First-principles data

crystal	symmetry	case	theory	theoretical band gap [eV]	lab value
monoclinic indium tantalate(001) slab	-	t_film = 10.4 Å	HSE06@PBE	4.50	-
SnGe₄Si	P3m1	-	HSE06	0.00	-
Ga₂PAs	C2/m	-	PBE+D3	0.44	Ga2PAs (alloy, F-43m): band gap 2.0 eV (300 K)
wurtzite magnesium telluride(10-10) slab	P6₃mc	t_film = 4.0 Å	r2SCAN+D3(BJ)	3.43	bulk MgTe (β, wurtzite, P63mc): band gap 3.49 eV (direct)
SnGe2S3	P3m1	(11-20) surface, 5.8 Å film	HSE06	0.80	-
PtOS	P3m1	-	r2SCAN+rVV10	0.83	-
Cd₂SSe(11-20) slab	R3m	t_film = 4.2 Å	HSE06@PBE	2.85	-
Rb₂MgZnF₆	P4/mmm	-	HSE06@PBE	7.09	-
CoFe(010) slab	Cmme	t_film = 4.0 Å	PBEsol	0.00	bulk CoFe (phase not stated): band gap 0 eV (metallic, no gap)
HfO2	P42/nmc	(100) surface, 3.6 Å film	HSE06@PBE	5.65	HfO2 (phase not stated): band gap 6.0 eV (gate oxide)
CdZnSeTe(11-20) slab	P3m1	t_film = 4.4 Å	HSE06@PBE	3.11	-
TaVC₂	P4/mmm	-	r2SCAN	0.00	-